DFT results

Q: What does HSEsol give for MgScReN4 (P4_122, No. 91)?
A: The calculated band gap is 2.73 eV.

Q: What does HSE06 give for SbBr3 (R-3)?
A: The calculated band gap is 3.36 eV.

Task: estimate the r²SCAN result for Zn47Cr15Zr2N64 (Cm, No. 8).
Answer: calculated band gap 1.22 eV

Q: What does r²SCAN give for Cs2MgF4 (I4/mmm, No. 139)?
A: The calculated band gap is 7.31 eV.

Q: What does G0W0 with spin-orbit coupling give for SeO2 (P4_12_12, No. 92)?
A: The calculated band gap is 4.31 eV.

Q: What does DD-r2SCANH with spin-orbit coupling give for Cd3(BO3)2 (Pnnm, No. 58)?
A: The calculated band gap is 4.62 eV.

Task: estimate the r²SCAN result for Mg4FeRh6P6 (Im-3m, No. 229).
Answer: calculated band gap 0.00 eV

Q: What does HSE06 give for Mg12As3N5 (Ia-3d)?
A: The calculated band gap is 1.02 eV.

Task: estimate the an optimally tuned hybrid with spin-orbit coupling result for Ba6In2O8(O2) (I4/m, No. 87).
Answer: calculated band gap 5.36 eV

Q: What does HSE06 give for Rb6SbTe5O11F7 (P-1, No. 2)?
A: The calculated band gap is 4.78 eV.

Task: estimate the HSE06 result for BiO(NO3) (P2_1/m, No. 11).
Answer: calculated band gap 3.92 eV

Q: What does r²SCAN give for SrAl2ThO6 (P4/nbm, No. 125)?
A: The calculated band gap is 4.85 eV.

Q: What does r2SCAN+rVV10 give for LiNbSeS (P6_3mc, No. 186)?
A: The calculated band gap is 0.75 eV.

Task: estimate the r2SCANh result for K24Ir8O33 (Fmm2).
Answer: calculated band gap 1.32 eV

Q: What does HSE06 give for CsCuHfSe3 (Cmcm, No. 63)?
A: The calculated band gap is 1.20 eV.
As measured, it has a band gap of 1.2 eV (powder, diffuse reflectance).

Task: estimate the r²SCAN result for AlTaN2 (P6_3/mmc, No. 194).
Answer: calculated band gap 1.23 eV